Computed values

orthorhombic PtCo6CuAl8 (Pmmm) by SevenNet-l3i5 (machine-learned potential) (remark: without LO-TO splitting) → highest Γ-point phonon frequency 394 cm^-1
trigonal Hf2ZrS3Se3 (P3m1), -0.75% isotropic strain within the (0001) plane by rev-vdW-DF2 → calculated E_gap 0.0 eV
orthorhombic HfSi2O6 (C222), +1.8% [100]/[010] shear strain by DFT (LDA) → elastic strain energy 0.426 meV per atom, shear stress σ_s 0.455 GPa
rhombohedral Mg3InGaO6 (R3m), uniaxially strained by -4.5% along [0001], zero transverse strain by DFT-PBEsol → calculated smallest direct gap 2.186 eV
cubic MnFeAgGe (F-43m) by DFT-PBE → net magnetic moment μ 1.3 μB per atom
trigonal Al6PN5 (P31m) by PET-OMAD-S (machine-learned potential) (remark: without LO-TO splitting) → highest Γ-point phonon frequency 719 cm^-1
orthorhombic Sn2GeSiO8 (Cmm2), +1% isotropic strain within the (001) plane by MACE-MPA-0 (machine-learned potential) → mean atomic volume 11 Å³ per atom
monoclinic Cu5Pt3Ni2 (P2/m) by DFT-PBE (remark: doubtful) → density of electronic states g(E) within roughly 0.2 eV on either side of the Fermi level 1.008 states/eV per atom
hexagonal ordered Ta0.2Nb0.8C (P-6m2) by PET-OMat-S (machine-learned potential) → elastic modulus C44 41.75 GPa
B1 YSb by DFT (LDA) → mean atomic volume 28 Å³ per atom [experimental value: volume 29.28 Å³/atom (diffraction)]
ZrTiO4 (Pmn21) by DFT-PBEsol → a 3.892 angstrom, unit-cell parameter b 6.234 angstrom, unit-cell edge length c 9.265 angstrom, density ρ 3.001 g/cm3, average nearest-neighbor distance ⟨d_NN⟩ 1.885 angstrom, shortest bond length from Ti to its first coordination sphere 1.796 angstrom [experimental value: ZrTiO4 (orthorhombic, Pbcn): density 5.15 g/cm³ (theoretical density from unit cell)]
MoSi2C3 (P3m1) by rev-vdW-DF2 (remark: doubtful: the average over energy may be far from the value at the Fermi level itself, and can even change the other way) → density of electronic states g(E) within roughly 0.4 eV on either side of the Fermi level 0.335 states/eV per atom
trigonal MgAl2CSi (P3m1), under 3 GPa by PW91 → density of electronic states g(E) within roughly 0.2 eV on either side of the Fermi level 0.179 states/eV per atom
cubic Ni4N (P-43m) by revPBE → density of electronic states g(E) within roughly 0.2 eV on either side of the Fermi level 0.908 states/eV per atom
zinc-blende GaSb (F-43m), -4.5% isotropic strain within the (111) plane by RPBE (remark: without LO-TO splitting) → highest Γ-point phonon frequency 228 cm^-1 [experimental value: unstrained GaSb (zinc blende, F-43m): highest zone-centre phonon 225.6 cm⁻¹ (Raman scattering)]
cubic LiPt2Sn (Fm-3m) by DFT (r2SCAN) → mean atomic volume 16 Å³ per atom